crystal  space group  case  theory  remark  result  experimental value
Cs2TlCl5  I4mm, #107  -0.75% uniaxial strain along [110]  HSE06  -  cell volume per atom 38.5 Å3/atom  unstrained Cs2TlCl5 (Pnma): volume 32.49 Å³/atom (diffraction)
CrPt2  I4/mmm, #139  -  rSCAN  -  formation energy from the elements -0.40 eV/atom  -
ordered Al0.5Ga0.5Te  Cm, #8  +3% biaxial strain in the (001) plane  GLLB-SC  -  hole effective mass mh* harmonically averaged over directions 0.346 m_0  -
BaPt3Si  P4/nmm  -  HSE06  -  formation energy from the elements -0.87 eV/atom  -
InAl2AsSb2  Cm, #8  -  PET-OMat-S (machine-learned potential)  -  Debye temperature (elastic) 257.4 K  -
V2Se  P4/nmm, #129  +2.4% uniaxial strain along [001]  r2SCAN+D3(BJ)  -  density of states within about 0.2 eV of the Fermi energy 0.783 states/eV per atom; elastic strain energy 2.196 meV per atom; σ_uniaxial (tensile > 0) 1.634 GPa  -
Cr3Al4  I4/mmm, #139  -2.4% biaxial strain in the (001) plane  PBEsol  -  net spin moment 0.27 μ_B/atom  -
Au3Cu2  R-3m, #166  -  HSE06  -  cell volume per atom 15.7 Å3/atom  -
CoMn  P4/mmm, #123  -  HSE06  doubtful  Hill-averaged Poisson ratio 0.215; longitudinal wave velocity of the polycrystalline aggregate 5.102 km s⁻¹; S-wave velocity of the polycrystalline material 3.075 km s⁻¹; Debye temperature (elastic) 419.1 K  -
Co2TaSi2  I4/mmm, #139  -1.2% biaxial strain in the (100) plane  r²SCAN  -  density of states within about 0.2 eV of the Fermi energy 0.417 states/eV per atom; elastic strain energy 4.867 meV per atom; average in-plane normal stress (+ tensile, − compressive) -5.179 GPa  -
Sc2S2Te  Immm, #71  +3% biaxial strain in the (001) plane  AM05  -  cell volume per atom 25.3 Å3/atom  -
ordered Sc2Cd0.5Zn0.5Cu  R-3m, #166  -1.5% biaxial strain in the (0001) plane  LDA  -  density of states within about 0.2 eV of the Fermi energy 0.944 states/eV per atom  -
LiCu2SbSe4  I-42m, #121  -  HSE06  -  calculated lowest direct band-gap energy E_dir 0.710 eV  -
cubic perovskite rubidium cadmium fluoride  -  -  HSE06  -  formation energy from the elements -2.56 eV/atom  -
CdI2-type SiS2  P-3m1  +4.5% shear strain between [0001] and [11-20]  LDA  -  calculated energy band gap 1.20 eV  -
Zn2Si2P3Bi  C2, #5  -  LDA  -  calculated lowest direct band-gap energy E_dir 0.634 eV  -